Computed values

RbBiF6 in R-3, neutral missing F atom, 24-site supercell by r²SCAN => net spin moment of the cell 1 μB, largest spin moment on one atom 0.169 μB
AgScO2 in C2/m by r²SCAN => volume 13.9 Å³/atom
Ti3Nb2Ru5 in P-1, Zr atom occupying a Nb lattice site, 1 out of 6 by r²SCAN => substitution energy -0.76 eV
BaSrTe2(11-20) slab in R-3m, d_slab = 9.6 Å by r2SCAN+D3(BJ) => surface energy 0.68 J/m2
TiZn6(0001) slab in R-3m, d_slab = 6.9 Å by r2SCAN+rVV10 => density of states within about 0.2 eV of the Fermi level 0.579 states/eV per atom
HfTa5W6 in C2/m, neutral antisite Ta on the W sublattice (14-fold site), 24-atom supercell, elemental reference states by PBEsol => formation energy 0.22 eV
Ca3Cu2Ga9 in Immm, Si atom occupying a Ga lattice site (6-fold site), 2.78% Si substitution by PBEsol => density of states within about 0.4 eV of the Fermi level 0.297 states/eV per atom
HfGeO4(100) slab in P4/nbm, d_slab = 10.2 Å by HSE06 => electron affinity 3.26 eV
Cd2HgSeTe2 in C2, As atom occupying a Te lattice site, 1 out of 8 by LDA (remark: doubtful: it includes the strain energy of another functional's geometry) => substitution energy 0.96 eV
Pd5Au7, (100) film, about 13 Å thick ({10-12} on the underlying hexagonal axes) by PBEsol => theoretical band gap 0.00 eV
Ag2Cu4Al(11-20) slab in R3m, d_slab = 4.1 Å by r²SCAN => density of states within about 0.2 eV of the Fermi level 0.378 states/eV per atom
monoclinic Ag2CO3, As atom occupying a C lattice site, 25% As substitution by r²SCAN => theoretical widest gap near the Fermi level 0.205 eV, theoretical gap between filled and empty levels 0.000 eV; vs experiment: undoped Ag2CO3 (monoclinic, P21/m): band gap = 2.36 eV (powder, UV-vis diffuse reflectance)
Ti3AlC in R-3m by PBEsol => density of states within about 0.4 eV of the Fermi level 0.667 states/eV per atom
TiVO4 in C2/m, (001) surface, 6.2 Å film by r²SCAN => net magnetic moment 0.17 μB/atom
CsRb3K2As2 in P3m1, Ba atom occupying a Cs lattice site, 1 out of 4 by PBEsol => density of states within about 0.4 eV of the Fermi level 0.192 states/eV per atom
RbLiTeCl6 in P312 by rev-vdW-DF2 (remark: doubtful: it includes the strain energy of another functional's geometry) => formation energy -1.34 eV/atom
TaW2SnS8 in P3m1, neutral missing W atom (site 1 of 2), 36-atom supercell, elemental reference states by optB88-vdW (remark: doubtful: it includes the strain energy of another functional's geometry) => formation energy 5.00 eV
tetragonal HfO2, vanadium atom occupying a Hf lattice site, 25% V substitution by r²SCAN => net spin moment of the cell 1 μB, largest spin moment on one atom 0.812 μB
Cu3Au-type PtNi3, Be atom occupying a Ni lattice site, 1 out of 24 by optPBE-vdW => density of states within about 0.4 eV of the Fermi level 1.502 states/eV per atom, spin polarisation near the Fermi level -41.60 %, net spin moment of the cell 15.74 μB, largest spin moment on one atom 0.668 μB
Ba2LaRuO6 in R-3, W atom occupying a Ba lattice site, 1 out of 8 by r²SCAN (remark: not the ground state) => net spin moment of the cell 8 μB, largest spin moment on one atom 1.242 μB
MgCdZn2O4 in Pm by r²SCAN => theoretical widest gap near the Fermi level 1.279 eV, theoretical gap between filled and empty levels 1.279 eV
SbSe2 in C2/m by TM (remark: doubtful: it includes the strain energy of another functional's geometry) => formation energy -0.24 eV/atom
CdBr2 in P6_3mc, two-dimensional structure, 4-layer-thick film by rVV10 => ionization energy 7.28 eV
ScHfNi(001) slab in Pnma, d_slab = 3.8 Å by r²SCAN => work function 2.81 eV